Formula, Space group, Case, Functional, Remark, Result, expt.
Ag2Ga3Y2, "C2/m, No. 12", -, r²SCAN+rVV10, -, ΔEf -0.50 eV/atom, -
AlB4Cr2V, "Pmmm, No. 47", -, LDA, doubtful: it includes the strain energy of another functional's geometry, ΔEf -0.66 eV/atom, -
CoFe2Ge8Ni, "Immm, No. 71", biaxially strained by -1.6% in the (010) plane, HSE12s, -, magnetic moment per atom 0.22 μB/atom, -
PoY, "P6_3/mmc, No. 194", -, HSE06, -, C33 90.98 GPa; C44 30.54 GPa; Poisson's ratio (Hill) 0.305; polycrystalline longitudinal sound velocity 3.400 km/s; vt (polycrystal) 1.802 km/s; Debye temperature ΘD from the average sound velocity 189.8 K, -
Sr5Mn5O13, P4/m, -, PBEsol, not the ground state, ΔEf -2.34 eV/atom, -
chalcopyrite silver indium telluride, -, -, r²SCAN, -, ΔEf -0.37 eV/atom, "formation enthalpy -115 kJ/mol (at 298 K, by electromotive force measurements)"
CuSnZr6, "Pm-3, No. 200", +1% uniaxial deformation along [111], r²SCAN, -, cell length a 5.545 angstrom; ρ 7.109 g/cm³; nearest-neighbor distance averaged over all atoms 2.801 angstrom; min. Sn–1NN distance 3.106 angstrom; distance from Sn to its farthest first-shell neighbor 3.123 angstrom; average transverse strain -0.303 %, -
RbLaS2, R-3m, -, PBEsol, -, hole conductivity effective mass (directional harmonic mean) 0.754 m_0, -
S8TiVZr2, "P-3m1, No. 164", under an applied pressure of 1 GPa, LDA, -, volume 18.2 Å³/atom, -
Co2Ga3, "P-3m1, No. 164", +2% uniaxial deformation along [0001], r²SCAN, -, average DOS within approximately ±0.2 eV of the Fermi level 0.811 states/eV per atom; strain-induced change in total energy 4.380 meV/atom; tension-positive uniaxial stress 5.361 GPa, -
manganese monosulfide, "P4_2/mnm, No. 136", under an applied pressure of 7.5 GPa, PBEsol, -, magnetic moment per atom 0.00 μB/atom, -
BaCo3Ni2, "P6/mmm, No. 191", at the lattice parameters of BaRh3Ni2, HSE06, -, average DOS within approximately ±0.2 eV of the Fermi level 0.333 states/eV per atom; spin polarisation of the electronic states near the Fermi level -41.26 %; maximum atom-resolved spin moment 2.081 μ_B, -
Rb2KI3Br6, C2/m, -, LDA, -, conduction-band effective mass 0.68 m_0, -
BaLa2O4, Cmcm, -, HSE06, -, volume 18.3 Å³/atom, -
HfW2O8, P-3m1, "+2% biaxial strain in the (0001) plane, other dimensions held", rev-vdW-DF2, -, strain-induced change in total energy 6.573 meV/atom; average in-plane stress (tensile positive) 3.506 GPa, -
Tl2SeCl4Br2, I4/mmm, -, GLLB-SC, -, calculated minimum vertical band gap 3.817 eV, -
Ag2ZnSiSSe3, P1, -, HSE06, -, volume 23.5 Å³/atom, -
Hg3Sb4Sc2, "P-43m, No. 215", +2.4% uniaxial deformation along [110], vdW-DF2, -, hole conductivity effective mass (directional harmonic mean) 0.131 m_0, -
MgCN2, R-3m, -1% uniaxial strain along [0001], PBEsol, -, volume 10.8 Å³/atom, -
Eu2H3I, "P-3m1, No. 164", -, HSE06, -, magnetic moment per atom 2.33 μB/atom, -
BiS5Sc3Se, "P2_1/m, No. 11", -, GLLB-SC, -, hole conductivity effective mass (directional harmonic mean) 1.320 m_0, -
Co4Cu3Fe, "Pmmm, No. 47", biaxially strained by +2% in the (100) plane, PBEsol+DMFT, -, largest long-lived d-shell local moment in the paramagnetic state 2.231 μ_B; largest equal-time local magnetic moment of any d shell 2.575 μ_B, -
Au4Si, "I4/m, No. 87", -, AM05, doubtful: it includes the strain energy of another functional's geometry, ΔEf 0.07 eV/atom, -
lanthanum oxyorthosilicate, "C2/c, No. 15", "+3% equibiaxial strain in (001), other strain components zero", r²SCAN+SOC, -, strain-induced change in total energy 17.24 meV/atom; average in-plane stress (tensile positive) 5.669 GPa, -
AgCo2, "I4/mcm, No. 140", at the lattice parameters of Co2Cu, PBEsol, -, magnetic moment per atom 1.05 μB/atom, -
YIn3AlN5, Imm2, -, r²SCAN, -, calculated minimum vertical band gap 0.791 eV, -
CdCu2O4, "I4_1/a, No. 88", -, HSE06, -, cell length a 5.698 angstrom; unit-cell parameter c 9.296 angstrom; ρ 6.680 g/cm³; nearest-neighbor distance averaged over all atoms 1.903 angstrom; min. Cu–1NN distance 1.823 angstrom; distance from Cu to its farthest first-shell neighbor 1.826 angstrom, -
CoRuSi3V, "Pmm2, No. 25", -, PET-OMat-S (machine-learned potential), without LO-TO splitting, highest phonon wavenumber at q = 0 (without LO–TO splitting) 355 cm-1, -
Ti3Pd2PtGe2Si, Amm2, +2% uniaxial strain along [001], PET-OMat-S (machine-learned potential), -, strain-induced change in total energy 2.858 meV/atom; tension-positive uniaxial stress 2.984 GPa, -
Ga3Mg4SnSr4, "Pm, No. 6", -, PBEsol, -, volume 27.2 Å³/atom, -
niobium dioxide, "I4_1/amd, No. 141", biaxially strained by -1.5% in the (001) plane, r²SCAN, -, volume 11.5 Å³/atom, unstrained NbO2 (I41/a): volume 11.72 Å³/atom (diffraction)
BeHgZnCdS4, Cm, -, HSE06, -, ρ 5.114 g/cm³; nearest-neighbor distance averaged over all atoms 2.281 angstrom; cell length a 12.85 angstrom; b 3.848 angstrom; unit-cell parameter c 6.849 angstrom; conventional-cell β 98.76 deg, -